Calculated properties

Compound, Space group, Case, lab value, Theory, Remark, Result
ordered CdSe0.75Te0.25, P3m1, uniaxial strain ∥ [0001]: +3%, -, LDA, -, volume 29.3 Å³ per atom
platinum silicide PtSi, P6_3/mmc, -, -, GGA-PBE, doubtful: it includes the strain energy of another functional's geometry, energy relative to the Pnma structure 91.85 meV/atom
ordered Mg0.5Cd0.25Zn0.25O, P3m1, ordered P3m1 structure with 20% unlike-atom pairs, -, r²SCAN, -, calculated band gap 1.20 eV
SiO2, Fddd, (001) in-plane biaxial strain of +1%, -, BLYP, -, "hole mass (harmonic mean over directions) 2.422 m_e; energy relative to the unstrained cell 1.216 meV/atom; mean in-plane stress, positive in tension 1.173 GPa"
Cu2InScO4, C2/m, on the lattice of Cu2InAlO4, -, GGA-PBE, doubtful, hole mass (harmonic mean over directions) 4.188 m_e
Sc5InN6, C2/m, -, -, PET-OMAD-S (machine-learned potential), -, volume 11.4 Å³ per atom
BN, -, "two-dimensional structure, biaxially strained in plane by +2%", -, LDA, -, electron affinity 1.77 eV
platinum silicide Pt2Si, I4/mmm, "(110)-plane biaxial strain: +2.4%, cell clamped out of plane", -, RPBE, -, density of states within about 0.2 eV of the Fermi level 0.263 states/eV per atom; mean Fermi velocity 10.27 10⁵ m/s
InTi2N MAX phase, -, uniaxial strain ∥ [11-20]: -1.5%, -, SevenNet-0 (machine-learned potential), -, volume 14.5 Å³ per atom
In2GeSiO7, Cm, uniaxial strain ∥ [100]: -0.75%, -, GGA-PBEsol, doubtful, hole mass (harmonic mean over directions) 2.148 m_e
scandium tantalum oxide ScTaO4, P-4m2, at 7.5 gigapascals, -, PET-OMat-S (machine-learned potential), -, volume 10.4 Å³ per atom
cubic MnRb2F6, -, -, -, r²SCAN, -, largest spin moment on one atom 2.781 μB
GeSe, -, "two-dimensional structure, +2% in-plane uniaxial strain perpendicular to the shortest lattice vector", -, HSE, -, calculated smallest direct gap 1.348 eV
cubic GeTe, Fm-3m, -, "GeTe (amorphous): optical gap = 0.7 eV (298 K, Tauc gap)", GGA-PBE, -, calculated band gap 0.39 eV
MoNi intermetallic, P4/mmm, (001) in-plane biaxial strain of -0.8%, -, WC, -, density of states within about 0.2 eV of the Fermi level 1.074 states/eV per atom; mean Fermi velocity 3.926 10⁵ m/s
CoCu2 intermetallic, P-3m1, -, -, GGA-PBEsol, -, net magnetic moment 0.47 μB per atom
In2SeS, -, sheet, -, GGA-PBEsol, doubtful, ionization potential 6.25 eV
chromium tantalum carbide CrTaC2, R-3m, ferromagnetic order, -, GGA-PBE, -, net magnetic moment 0.45 μB per atom
CoCu3, Cmmm, "+3% biaxial strain in the (001) plane, other dimensions held", -, GGA-PBEsol, -, net magnetic moment 0.34 μB per atom
Fe3Hf7B2C6, P6/mmm, -, -, GGA-PBE, -, volume 11.4 Å³ per atom
Sr2MnO4, I4/mmm, -, volume = 12.80 Å³/atom (diffraction), GGA-PBEsol, -, volume 12.5 Å³ per atom
TiPtSe4, P2/m, -, -, LDA, doubtful, density of states within about 0.2 eV of the Fermi level 0.298 states/eV per atom
ordered In0.5Ga0.5Se0.25Te0.75, Pmm2, -, -, GGA-PBE, -, density of states within about 0.2 eV of the Fermi level 0.419 states/eV per atom
titanium molybdenum nitride Ti2MoN3, P-3m1, -, -, GGA-PBEsol, -, formation energy -1.43 eV per atom
Ta2Si3C5, R3m, -, -, GGA-PBEsol, -, density 7.141 g/cm³; mean distance to the nearest neighbour 1.948 Å; lattice constant a 3.173 Å; lattice constant c 40.49 Å; mean distance from the Ta site to its 4 nearest neighbours 2.059 Å
barium lead tin oxide BaPbSn2O6, P4/mmm, -, -, r²SCAN+D3(BJ), -, calculated smallest direct gap 2.740 eV
barium strontium titanium oxide Ba2SrTi3O9, Cmmm, "ε = -3.6% along [010], all other strain components zero", -, MACE-MPA-0+D3(BJ) (machine-learned potential), -, "energy relative to the unstrained cell 18.30 meV/atom; uniaxial stress, positive in tension -13.42 GPa"
barium tin titanium oxide Ba2SnTiO6, P4/mmm, "(110)-plane biaxial strain: +1%, cell clamped out of plane", -, GGA-PBEsol, -, "energy relative to the unstrained cell 2.867 meV/atom; mean in-plane stress, positive in tension 3.795 GPa"
Cd2AsCl, -, two-dimensional structure, -, HSE, -, calculated smallest direct gap 0.538 eV
TaNbRu2Co2, Imm2, -1% uniaxial strain along [010], -, GGA-PBEsol, -, volume 13.7 Å³ per atom
NaCl-type CdSe, -, -, -, GGA-PBEsol, doubtful, density of states within about 0.2 eV of the Fermi level 0.200 states/eV per atom
gamma-FeSi2, -, -, FeSi2 (P4/mmm): volume = 12.88 Å³/atom (diffraction), GGA-PBE, -, volume 13.0 Å³ per atom